First-principles data

Mo1 N4 Nb2 Zr1 in Cm, +3% biaxial strain parallel to (100)
functional: r2SCAN meta-GGA
first-shell Zr bond distance (max.): 2.338 angstrom
out-of-plane strain normal to (100): -1.602 %

O8 Si3 Ti1 in P3m1, +1.5% biaxial strain parallel to (10-10)
functional: SevenNet-l3i5 (machine-learned potential)
strain energy per atom: 4.707 meV/atom
average in-plane normal stress (+ tensile, − compressive): 2.655 GPa

Se3 W1 in P4/nmm
functional: PET-OMAD-S (machine-learned potential)
remark: doubtful: it relaxed to a cell whose proportions differ from the given one's by over 8%
volume: 32.4 Å^3/atom

C6 Nb1 Ta5 in P-3m1
functional: DFT (PBE)
DOS near E_F (about ±0.4 eV): 0.322 states/eV per atom

ordered WSe0.25S1.75 in Cm, -0.8% biaxial strain parallel to (100)
functional: PBE+D3(BJ)
unit-cell edge length a: 25.13 angstrom
lattice parameter b: 3.144 angstrom
cell length c: 5.442 angstrom
density ρ: 8.218 g cm⁻³
average nearest-neighbor distance: 2.412 angstrom
minimum first-shell coordination distance d_min of W: 2.396 angstrom

AlIn5P6 in Cm
functional: HSE06@PBE
calculated band gap E_g: 1.49 eV

Ga3InO6 in Cm, at 4 GPa
functional: DFT (PBE)
volume: 11.2 Å^3/atom

Fe1 Mn1 Ni2 in I-4m2, uniaxial strain ∥ [100]: +0.75%
functional: PET-OMat-S (machine-learned potential)
remark: not the ground state
volume: 11.1 Å^3/atom

Ag1 Al1 in P-6m2, +2% biaxial strain parallel to (0001)
functional: DFT (PBEsol)
DOS near E_F (about ±0.2 eV): 0.262 states/eV per atom
average electron speed at the Fermi level: 9.561 10⁵ m/s
strain energy per atom: 5.174 meV/atom
average in-plane normal stress (+ tensile, − compressive): 2.570 GPa

In6 N8 Sn1 Zn1 in P3m1
functional: SevenNet-0 (machine-learned potential)
volume: 15.6 Å^3/atom

ordered In0.5Ga0.5Te in I222, -1.2% biaxial strain parallel to (001)
functional: DFT (PBEsol)
strain energy per atom: 1.915 meV/atom
average in-plane normal stress (+ tensile, − compressive): -0.833 GPa

As1 Hg2 Mg1 P1 in P3m1
functional: PET-MAD-S 1.6 (machine-learned potential)
formation energy from the elements: 0.02 eV atom⁻¹

ordered InP0.4Sb0.6 in Imm2, uniaxial strain ∥ [010]: -1%
functional: r2SCAN meta-GGA
strain energy per atom: 0.733 meV/atom
axial stress under uniaxial loading (tensile positive): -0.742 GPa

ordered In0.5Ga0.5AlSe3 in Cm, +1.2% biaxial strain parallel to (001)
functional: HSE06@PBE
calculated min. direct gap: 2.070 eV

Mo3 S8 Sn1 in P-6m2
functional: rev-vdW-DF2
calculated band gap E_g: 0.00 eV

Hg1 Pb1 Te2 in P3m1
functional: SevenNet-l3i5 (machine-learned potential)
lowest zone-center optical phonon frequency (negative if imaginary): 12.96 cm⁻¹

Ge1 In2 O7 Si1 in Cm
functional: PBEsol+D3(BJ)
calculated band gap E_g: 2.17 eV

Mn1 S2 in Pa-3, spin-restricted
functional: r2SCAN meta-GGA
remark: doubtful: the average over energy may be far from the value at the Fermi level itself, and can even change the other way
DOS near E_F (about ±0.4 eV): 1.369 states/eV per atom

CdGe2I6 in P-3m1
functional: DFT-LDA
volume: 33.9 Å^3/atom

Hf1 Pt1 Se4 in P2/m, +1.6% biaxial strain parallel to (100)
functional: MACE-MPA-0+D3(BJ) (machine-learned potential)
strain energy per atom: 3.314 meV/atom
average in-plane normal stress (+ tensile, − compressive): 1.471 GPa

ordered Ga0.5In0.5BN2 in Cm
functional: SevenNet-0 (machine-learned potential)
lowest zone-center optical phonon frequency (negative if imaginary): 106.0 cm⁻¹

wurtzite CdSe
functional: DFT (PBE)
volume: 29.9 Å^3/atom
observed: volume = 28.05 Å³/atom (diffraction)

matlockite-type BaFCl in P4/nmm, at 0.5 GPa
functional: r2SCAN meta-GGA
volume: 23.1 Å^3/atom
observed: BaFCl (P4/nmm) at ambient pressure: volume = 23.25 Å³/atom (diffraction)

O4 Si1 Ti1 in F-43m
functional: PBE0
calculated min. direct gap: 6.883 eV